Computed values

r²SCAN predicts that CoCu5 (space group P4/mmm) (+0.75% uniaxial strain along [001]) (remark: without LO-TO splitting) has a highest zone-center phonon frequency of 259 cm⁻¹.

In the lab, CdS (F-43m) shows a highest zone-centre phonon of 246 cm⁻¹ (film, 4.1 nm, 100 K, in situ resonant Raman). r²SCAN predicts that wurtzite cadmium sulfide (under uniaxial strain of -2% in the [0001] direction) (remark: without LO-TO splitting) has a highest zone-center phonon frequency of 298 cm⁻¹.

GGA-PBEsol gives YAgSe₂ (space group P-3m1) (remark: without LO-TO splitting) a highest zone-center phonon frequency of 204 cm⁻¹.

optB88-vdW predicts that HfCuIn (space group P6₃mc) (remark: without LO-TO splitting) has a highest zone-center phonon frequency of 219 cm⁻¹.

BLYP predicts that MgHfIrZn (space group F-43m) (remark: without LO-TO splitting) has a highest zone-center phonon frequency of 269 cm⁻¹.

PET-OMat-S (machine-learned potential) gives BaSrPdAg (space group Amm2) (ε_biax = +2% in the (001) plane, all other strains zero) (remark: without LO-TO splitting) a highest zone-center phonon frequency of 112 cm⁻¹.

LDA gives ZrNi₂Si₂ (space group I4/mmm) (remark: without LO-TO splitting) a highest zone-center phonon frequency of 511 cm⁻¹.

PET-OMAD-S (machine-learned potential) gives TiCuGa₂ (space group P4/mmm) (remark: without LO-TO splitting) a highest zone-center phonon frequency of 280 cm⁻¹.

Stillinger-Weber (force field) predicts that HgCd₃STe₃ (space group Amm2) (remark: without LO-TO splitting) has a highest zone-center phonon frequency of 322 cm⁻¹.

r²SCAN predicts that BeHg₃Te₄ (space group I-42m) (remark: without LO-TO splitting) has a highest zone-center phonon frequency of 411 cm⁻¹.

SevenNet-l3i5 (machine-learned potential) gives CoBi₂O₆ (space group P-31m) (under uniaxial strain of +1.6% in the [0001] direction) (remark: without LO-TO splitting) a highest zone-center phonon frequency of 496 cm⁻¹.

GGA-PBEsol predicts that Zr3HfO8 (space group I-42m) (remark: without LO-TO splitting) has a highest zone-center phonon frequency of 691 cm⁻¹.

r²SCAN gives In₃AlPAs₃ (space group Cm) (remark: without LO-TO splitting) a highest zone-center phonon frequency of 385 cm⁻¹.

r2SCAN+D3(BJ) gives TiPt₂Se₅Te (space group Cm) (at a pressure of 3 GPa) (remark: without LO-TO splitting) a highest zone-center phonon frequency of 319 cm⁻¹.

LDA predicts that BSi₂As (space group I-42d) (remark: without LO-TO splitting) has a highest zone-center phonon frequency of 753 cm⁻¹.

GGA-PBEsol predicts that CaNiPN (space group P4/nmm) (remark: without LO-TO splitting) has a highest zone-center phonon frequency of 970 cm⁻¹.